Calculated properties

Task: estimate the DFT (r2SCAN) result for La2TlO4F (C2/m).
Answer: formation energy -2.87 eV per atom

Q: What does HSE06+BSE give for BaLi<sub>2</sub>O<sub>4</sub>Ti (I-42m, No. 121) (ε_[001] = -0.75%, uniaxial)?
A: The binding energy of the lowest direct exciton is 1.636 eV, the energy of the lowest bright exciton is 4.924 eV and the refractive index at 589 nm with excitons is 2.023.

Task: estimate the hybrid DFT (HSE06) result for Cd<sub>3</sub>S<sub>2</sub>Se (Immm, No. 71) (remark: doubtful).
Answer: calculated smallest direct gap 0.839 eV

Q: What does HSE06+D3(BJ) give for 2H-TaS2 (P63/mmc) (+1.5% uniaxial strain along [1-100])?
A: The lowest optical phonon at the zone centre (negative if imaginary) is 34.34 cm⁻¹.

Q: What does DFT-PBEsol give for Ti4SnN2O (P-6m2)?
A: The lowest optical phonon at the zone centre (negative if imaginary) is 87.45 cm⁻¹, the resistivity from phonons at 300 K (in the basal plane) is 20.07 μΩ cm, the resistivity from phonons at 300 K (along c) is 110.8 μΩ cm, the electron-phonon coupling constant λ is 0.479 and the electrons' mean free path at 300 K is 4.567 nm.

Q: What does DFT (r2SCAN) give for TiTa2Sb (P42/mmc)?
A: The calculated band gap is 0.00 eV.

Q: What does DFT-PBEsol give for AlO<sub>6</sub>Pb<sub>2</sub>Ta (Fm-3m, No. 225)?
A: The bulk modulus is 189 GPa.

Task: estimate the GW (G₀W₀@r²SCAN) result for AgGaMgSSe<sub>2</sub> (P1, No. 1).
Answer: calculated band gap 1.80 eV

Q: What does PET-MAD-S 1.6 (machine-learned potential) give for Ag<sub>2</sub>Hf<sub>2</sub>ScY (P-1, No. 2)?
A: The volume is 22.0 Å³ per atom.

Q: What does PET-MAD-S 1.6 (machine-learned potential) give for Co2HfSi2 (I4/mmm) (+3% biaxial strain in the (100) plane)?
A: The volume is 13.5 Å³ per atom.

Q: What does mBEEF give for Na3VO4 (P-43m) (remark: doubtful)?
A: The hole mass (harmonic mean over directions) is 7.161 m_e.

Task: estimate the DFT (LDA) result for HKSn (Ama2, No. 40) (-1% isotropic strain within the (001) plane).
Answer: lowest optical phonon at the zone centre (negative if imaginary) 46.10 cm⁻¹

Q: What does DFT-PBEsol give for AgPdTa (Ama2, No. 40)?
A: The density of states within about 0.4 eV of the Fermi level is 0.522 states/eV per atom, the shear modulus (Hill average) is 68.05 GPa, the Young's modulus (Hill average) is 183.6 GPa, the highest zone-centre vibration of the computed cell is 203.0 cm⁻¹, the energy of mixing from TaPd2 and TaAg2 in the Cmcm structure is -30.01 meV/atom and the Poisson's ratio (Hill average) is 0.349.

Q: What does PET-MAD-S 1.6+D3(BJ) (machine-learned potential) give for AsIn<sub>8</sub>P<sub>7</sub> (F-43m, No. 216)?
A: The Vickers hardness (empirical estimate) is 4.382 GPa, the longitudinal speed of sound in a polycrystal is 4.613 km/s, the transverse speed of sound in a polycrystal is 2.436 km/s and the elastic Debye temperature is 274.8 K.

Q: What does hybrid DFT (HSE06) give for Ag<sub>3</sub>Cu<sub>5</sub> (Cmmm, No. 65)?
A: The calculated band gap is 0.00 eV.

Q: What does TM give for Zr2PdAu (Fm-3m)?
A: The formation energy is -0.47 eV per atom.

Experimentally, Gd2O3 (C2/m) has a density of 8.298 g/cm³ (monoclinic) and a = 14.06, b = 3.572, c = 8.75 Å (powder X-ray diffraction, on the paper's own axes).
Task: estimate the DFT-PBEsol result for B-Gd<sub>2</sub>O<sub>3</sub>.
Answer: density 8.518 g/cm³, mean distance to the nearest neighbour 2.258 Å, lattice constant a 14.00 Å, lattice constant b 3.541 Å, lattice constant c 8.689 Å and β of the conventional cell 100.1 °

Q: What does HSE06+BSE give for CdNaO<sub>4</sub>P (I-4, No. 82) (-3% isotropic strain within the (100) plane)?
A: The binding energy of the lowest direct exciton is 1.192 eV, the energy of the lowest bright exciton is 4.571 eV and the refractive index at 589 nm with excitons is 1.678.

Task: estimate the DFT (r2SCAN) result for SrSnF6 (R-3m).
Answer: lowest optical phonon at the zone centre (negative if imaginary) -67.82 cm⁻¹

Task: estimate the DFT-PBEsol result for Al<sub>2</sub>As<sub>7</sub>Ga<sub>4</sub>In (R3m, No. 160) (remark: without LO-TO splitting).
Answer: highest zone-center phonon frequency 375 cm⁻¹

Q: What does r²SCAN+D3(BJ)-ATM give for Au<sub>2</sub>Bi<sub>2</sub>CsRb<sub>3</sub> (Pm, No. 6) (remark: doubtful)?
A: The mean electronic relative permittivity is 7.266 and the long-wavelength refractive index (mean over directions) is 2.696.

Q: What does PET-OMat-S (machine-learned potential) give for AlAu<sub>2</sub>LaZn (I-4m2, No. 119)?
A: The elastic constant C44 is 30.42 GPa, the Poisson's ratio (Hill average) is 0.413, the longitudinal speed of sound in a polycrystal is 3.329 km/s, the transverse speed of sound in a polycrystal is 1.284 km/s and the elastic Debye temperature is 156.3 K.

Task: estimate the hybrid DFT (HSE06) result for GaLi<sub>5</sub>O<sub>4</sub> (P2/m, No. 10) (in the unit cell of Li<sub>5</sub>InO<sub>4</sub>).
Answer: mean distance to the nearest neighbour 1.942 Å and mean distance from the Ga site to its 6 nearest neighbours 2.116 Å

Q: What does HISS give for W2CuPd3 (Pmm2) (on the lattice of W2PtPd3)?
A: The density of states within about 0.2 eV of the Fermi level is 0.372 states/eV per atom.